First-principles data

| Formula | Symmetry | Theory | Remark | Result | measured |
|---|---|---|---|---|---|
| Cs2 P2 Si1 | Ibam | r2SCAN meta-GGA | - | shear modulus μ 8 GPa; Young's modulus (Y) 22 GPa | - |
| Bi1 Ga1 O4 (0 1 0) surface | Cmmm | r2SCAN meta-GGA | - | specific surface energy 0.7 J m-2 | - |
| B2 Co3 Sc1 | P6/mmm | r2SCAN meta-GGA | - | highest magnetic moment on any atom 0.55 μ_B; saturation magnetization 0.00 T; unsigned degree of spin polarisation at E_F 0.00 %; magnetic energy difference ΔE = E_other − E_FM (lowest-energy other order) -13 meV per magnetic atom | - |
| Sc2 Se2 Te1 | Immm | HSE06, with r2SCAN's spin-orbit correction | - | theoretical band-gap energy (E_g) in the PV cell 1.18 eV | - |
| scheelite-type lithium gadolinium molybdate | I4̄ | r2SCAN+U | the magnetic order is undecided | highest magnetic moment on any atom 6.89 μ_B; saturation magnetization 0.55 T; magnetic energy difference ΔE = E_other − E_FM (lowest-energy other order) 0.0 meV per magnetic atom | - |
| Mg2BeN2 | I4/mmm | HSE06 hybrid DFT | - | theoretical min. direct gap 2.67 eV | - |
| KAl2(PO4)2F·4H2O | Pba2 | HSE06+D3 | - | cell volume per atom 9 Å3/atom | volume 9.66 Å³/atom (diffraction) |
| C1 Cu1 Li1 Na2 O7 P1 | P2₁/m | r2SCAN+U | - | K_0 71 GPa | - |
| Ca2CrO4 | Pna21 | r2SCAN+U | - | theoretical bandgap energy 1.8 eV | - |
| As3 Na1 O9 Sr1 | P1̄ | r2SCAN+rVV10 | - | cell volume per atom 14 Å3/atom | - |
| KNi3(PO4)(P2O7) | P21/c | r2SCAN+U | - | shear modulus μ 51 GPa; Young's modulus (Y) 128 GPa | - |
| spinel CuAl₅S₈ | - | a learned potential, quasi-harmonic to first order, on a structure that the potential relaxed and DFT didn't | - | average linear thermal expansion coefficient at 300 K (machine-learning potential) 8.0 ×10⁻⁶ K⁻¹; mean linear thermal expansion coefficient from 300 to 1000 K predicted by a machine-learning potential 9.1 ×10⁻⁶ K⁻¹; MLIP-predicted mode-averaged Gruneisen parameter at T = 300 K 1.20; (∂P/∂T)_V at 300 K from a machine-learned interatomic potential 2.41 MPa/K; axial thermal expansivity along a at T = 300 K using a machine-learned force field 8.0 ×10⁻⁶ K⁻¹; linear thermal expansion coefficient along the b axis at 300 K from a machine-learned potential 8.0 ×10⁻⁶ K⁻¹ | - |
| Fe2Co3Al | P-3m1 | DFT (PBEsol) | - | cell volume per atom 11 Å3/atom | - |
| HgSH | P21/c | r2SCAN+D4 | - | shear modulus μ 7 GPa; Young's modulus (Y) 19 GPa | - |
| As2 O6 Sr1 | P3̄1m | derived from diffusion Monte Carlo on cohesion (with LDA's fixed nodes) and from the RPA on formation and cohesion (on r2SCAN's orbitals) | - | cohesive-energy deficit in the random-phase approximation (RPA) 0.20 eV per atom | - |
| Ga2 Hg3 S6 | R3 | r2SCAN+rVV10 | - | K_0 42 GPa | - |